DFT (r2SCAN) predicts that CdZn25OS25 in R3 has a strongest infrared line of 269 cm⁻¹, a strength of the strongest infrared line of 7496 km/mol per formula unit, a strength per volume of all the infrared lines of 14.75 km/mol per Å³, a share of the strongest infrared line in the strength of all of 50 % and a highest vibration at Γ, without the longitudinal shift of 424 cm⁻¹.
DFT (r2SCAN) predicts that zinc oxide has a density of 5.72 g/cm³, an energy above competing phases of -971 meV/atom and a cohesive energy of 3.79 eV/atom. Measurements on it find a density of 5.68 g/cm³ (zincite, from specific gravity) and a cohesive energy of 3.7563 eV per atom (hexagonal, 0 K).
DFT (r2SCAN) gives Si: silicon with 1 C and 2 Si added, structure dfbdc1 an energy from the start of -4.41 eV.
r²SCAN+rVV10 predicts that a (100)-oriented half-Heusler YPdSb surface in F-43m (another termination) (remark: may be polar) has a surface energy of 1.35 J/m².
DFT (PBE) gives CsSrCu8 in Cmcm a density of 5.98 g/cm³, an energy above competing phases of 120 meV/atom, a cohesive energy of 2.98 eV/atom and a states at Fermi level of 0.37 per eV per atom.
r²SCAN+rVV10 gives Pb4CdO4I2 in C2/m a density of 8.19 g/cm³ and a cohesive energy of 3.71 eV/atom.
hybrid DFT (HSE06) predicts that Sr2BiGaO6 in I4/m has a theoretical least direct gap of 1.82 eV.
DFT (r2SCAN) predicts that HT-YbPdSb has a volume of 22.1 Å³ per atom. Measurements on YbPdSb (Pnma) find a volume of 21.76 Å³/atom (diffraction).
r²SCAN+rVV10 predicts that BiCuO2 in P21/m has a volume of 15.8 Å³ per atom.
r²SCAN+rVV10 predicts that ThOI2 in R3m has a net moment of 0.00 μB per atom.
DFT (r2SCAN) predicts that KPaIr2 in Fm-3m has a net moment of 0.00 μB per atom.
HSE06, with the vacuum from r²SCAN+rVV10 gives the (0001) surface of Pb2(BO3)I in P321 an ionisation energy by HSE06 of 6.86 eV and an electron affinity by HSE06 at the most stable face of 2.99 eV.
DFT (PBE) predicts that Rh2GaTe in P4/nmm has a volume of 19.8 Å³ per atom.
PBE predicts that Rh3Pd/Ir/Pt(111) at −1% strain, 150 °C has a d-band centre of -1.91 eV, a lowest exchange energy with the second layer of 0.05 eV, a CO adsorption energy of -1.99 eV and a C-O stretch of atop CO of 2024 cm⁻¹.
r²SCAN+rVV10, averaged at 300 K predicts that SrBiO2Cl in Cmcm has a mean hole mass of 2.51 mₑ.
r²SCAN+rVV10 gives the (001) surface of Y2IrAu2 in I4/mmm a work function of 4.59 eV.